Calculated properties

## MnPd (P4/mmm, tetragonal), under biaxial strain of +3% in the (001) plane
r2SCAN meta-GGA results
remark: not the ground state; doubtful: it relaxed to a cell whose proportions differ from the given one's by over 8%
volume: 15.0 Å³ per atom
observed: unstrained MnPd (P4/mmm): volume = 14.84 Å³/atom (diffraction)

## S3V (P-1, triclinic)
PBEsol+DMFT results
largest lasting moment of a d shell in the paramagnet: 1.012 μB
largest instantaneous moment of a d shell: 1.928 μB
mass enhancement of the quasiparticles: 3.215

## ordered TiFeRhGa0.5Al0.5 (P-4m2, tetragonal)
PET-OMat-S+D3(BJ) (machine-learned potential) results
shear modulus (Hill average): 117.4 GPa
Young's modulus (Hill average): 296.0 GPa
elastic constant C11: 362.9 GPa
elastic constant C12: 127.2 GPa
elastic constant C13: 128.8 GPa
elastic constant C33: 361.5 GPa

## Fe2O9SnSr3 (P-3m1, trigonal)
HSE06 hybrid DFT results
density of states within about 0.4 eV of the Fermi level: 0.051 states/eV per atom
spin polarisation near the Fermi level: 97.13 %
largest spin moment on one atom: 3.607 μB